Calculations on hexagonal Ba2AlGeF2 (P63/mmc) with r²SCAN+rVV10, for the best-conducting or the mean polarisation yield an E_pl of the lowest plasmon mode (best-conducting or average polarization) of 0.87 eV.

Calculations on rhombohedral Li2BaCd2Ge2 (R-3m) with r²SCAN with the coupling to phonons yield a γ (r2SCAN) of 5.68 mJ/(mol K²).

Calculations on tetragonal La4Zn (I4/mmm) with r2SCAN yield a volume per atom of 32.9 A^3/atom.

Calculations on trigonal LiPbGaF6 (P-31c) with r2SCAN yield a volume per atom of 13.5 A^3/atom.

Calculations on tetragonal Hf3GeO8 (I-42m) with r²SCAN+rVV10 yield a formation energy of -3.37 eV per atom.

Calculations on orthorhombic Sc3RuC4 (Immm) (wavelength: 633, thickness: 10) with r²SCAN, from the optical spectrum yield a Drude plasma energy ħω_p of 3.05 eV.

Calculations on cubic perovskite cesium cadmium tribromide with r2SCAN yield a formation energy of -1.48 eV per atom. Experiment gives CsCdBr3 (P63/mmc) a formation enthalpy of -743 kJ/mol (powder, 298.1 K, solution calorimetry).

Calculations on orthorhombic TaVP (Pnma) with r2SCAN yield a volume per atom of 13.8 A^3/atom.

Calculations on SbAsO3 (P21) with rev-vdW-DF2 yield a density ρ of 4.80 g/cm3 and an energy above the lowest-energy combination of other phases of 27 meV/atom.

With r²SCAN+rVV10, we obtain for rhombohedral Y2CF2 (R-3m) a density ρ of 4.83 g/cm3, an energy above the lowest-energy combination of other phases of 90 meV/atom and a cohesive energy per atom of 6.29 eV per atom.

Calculations on TiRh6Ir3 (C2/m) with r2SCAN yield a density ρ of 14.77 g/cm3, an energy above the lowest-energy combination of other phases of 34 meV/atom, a cohesive energy per atom of 6.15 eV per atom and an electronic DOS g(E_F) of 0.92 per eV per atom.

With PBE, we obtain for rhombohedral BaPd3HgS2 (R-3m) a volume per atom of 23.8 A^3/atom.

With r2SCAN, we obtain for BaAg2Bi2 (Cmmm) a density ρ of 8.54 g/cm3, an energy above the lowest-energy combination of other phases of 61 meV/atom, a cohesive energy per atom of 2.89 eV per atom and an electronic DOS g(E_F) of 0.41 per eV per atom.

With HSE06, we obtain for TlSbS2 (Cm) a volume per atom of 26.8 A^3/atom. Experimentally, TlSbS2 (P-1) has a volume of 26.66 Å³/atom (diffraction).

Calculations on hexagonal sodium monosulfide (P63/mmc) with r²SCAN+rVV10 yield a density ρ of 2.19 g/cm3, an energy above the lowest-energy combination of other phases of 86 meV/atom and a cohesive energy per atom of 2.97 eV per atom. Experiment gives Na2S (C1, Fm-3m) a density of 1.856 g/cm³. Experiment gives Na2S (Fm-3m) a cohesive energy of 2.94 eV per atom (heats of formation).

Calculations on orthorhombic CaIrSn2 (Cmcm) with r2SCAN yield a width of the hyperbolic energy window of 0.00 eV, a chroma in the L*a*b* color space of 2, a lightness L* of 74, a redness (a*) of -2, a CIELAB b* of 1 and a smallest eigenvalue of the plasma frequency tensor of 3.29 eV.